Calculated properties

When Ag2RhSiSe5 [P21/m, No. 11] is calculated with r²SCAN+rVV10, the cell volume per atom is 23.4 Å3/atom.
We ran r²SCAN on V2RuSi6 [C2, No. 5] and found that its cell volume per atom is 12.5 Å3/atom.
We ran r²SCAN+rVV10 on ZnSnWSe5 [P3, No. 143] and found that its cell volume per atom is 24.2 Å3/atom.
We ran r²SCAN+rVV10 on VAg2As2 [R-3m, No. 166] and found that its cell volume per atom is 17.9 Å3/atom.
When Fe6CoPt [Pm-3] is calculated with r²SCAN, the cell volume per atom is 12.4 Å3/atom.
When LaSc3O6 [Pc, No. 7] is calculated with r²SCAN, the cell volume per atom is 12.3 Å3/atom.
When TiGeNbTe4 [P1] is calculated with r²SCAN+rVV10, the cell volume per atom is 26.4 Å3/atom.
When Mn2Fe6H [Fm-3m, No. 225] is calculated with r²SCAN, the cell volume per atom is 10.7 Å3/atom.
When Bi4As2S3 [P3m1, No. 156] is calculated with r²SCAN+rVV10, the cell volume per atom is 27.1 Å3/atom.
We ran r²SCAN+U+rVV10 on NaNi3O6 [I41/amd, No. 141] and found that its cell volume per atom is 10.2 Å3/atom.
When YCuS2 (Pnma) is measured, the volume is 21.06 Å³/atom (diffraction). We ran r²SCAN on YCuS2 [Pnma, No. 62] and found that its cell volume per atom is 20.7 Å3/atom.
When IrCu2Ag [P4/nmm] is calculated with r²SCAN, the cell volume per atom is 13.6 Å3/atom.